First-principles data

- RbSm3F10 in Fm-3m: r2SCAN meta-GGA (remark: 4f levels left out) calculated direct gap Eg^dir 7.50 eV
- Li2TeO4 in P4_122, No. 91: r2SCAN meta-GGA calculated direct gap Eg^dir 3.26 eV, calculated SOC-corrected band gap 3.27 eV
- strontium palladium oxide Sr2Pd3O8 in R-3m, No. 166: r2SCAN meta-GGA calculated direct gap Eg^dir 0.94 eV
- As2Te2S in R-3m, No. 166: r2SCAN+rVV10 calculated direct gap Eg^dir 0.81 eV, calculated SOC-corrected band gap 0.58 eV
- silver cobalt fluoride AgCoF6 in P-1, No. 2: r2SCAN+U+rVV10 calculated direct gap Eg^dir 0.87 eV
- DyH6P3O6 in C2/m, No. 12: r2SCAN+rVV10 (remark: 4f levels left out) calculated direct gap Eg^dir 5.66 eV
- yttrium bismuth oxide YBiO3 in R3c, No. 161: r2SCAN meta-GGA calculated direct gap Eg^dir 3.83 eV, calculated SOC-corrected band gap 3.13 eV [experimental value: YBiO3 (defective fluorite-type cubic, Fm-3m): smallest direct gap 3.6 eV (film, spectroscopic ellipsometry and optical transmission)]
- CaC4O4 in I4_1/amd, No. 141: r2SCAN meta-GGA calculated direct gap Eg^dir 4.34 eV
- InMnTeO6 in Pc, No. 7: r2SCAN+U calculated direct gap Eg^dir 1.32 eV, calculated SOC-corrected band gap 0.93 eV
- marcasite-type OsTe2: r2SCAN meta-GGA calculated direct gap Eg^dir 1.18 eV, calculated SOC-corrected band gap 0.72 eV
- strontium manganese titanium oxide Sr3MnTiO7 in I4mm, No. 107: r2SCAN+U calculated direct gap Eg^dir 0.92 eV
- HgAg2SiSe3S in Cm, No. 8: r2SCAN+rVV10 calculated direct gap Eg^dir 0.70 eV, calculated SOC-corrected band gap 0.62 eV
- strontium calcium oxide SrCaO2 in P4/mmm, No. 123: r2SCAN meta-GGA calculated direct gap Eg^dir 3.86 eV
- Ca3IrO6 in P21/c: r2SCAN meta-GGA calculated direct gap Eg^dir 0.67 eV, calculated SOC-corrected band gap 0.56 eV
- VPS4 in C2/m, No. 12: r2SCAN+rVV10 calculated direct gap Eg^dir 0.63 eV
- TeO2 in C2/c, No. 15: r2SCAN+rVV10 calculated direct gap Eg^dir 3.98 eV, calculated SOC-corrected band gap 2.97 eV [experimental value: TeO2 (alpha-TeO2 (paratellurite), P41212): smallest direct gap 3.79 eV (powder, diffuse reflectance spectroscopy); TeO2 (α, P41212): optical gap 3.75 eV]